Calculated properties

1. NbNi3 in Pmmn: r2SCANh V/N 11.9 Å3/atom [observed: volume = 12.32 Å³/atom (diffraction)]
2. LiCuVO4 in Imma, structure optimized with r2SCAN+U: HSE06 hybrid DFT (remark: on the structure from r²SCAN+U) ε_inf 4.22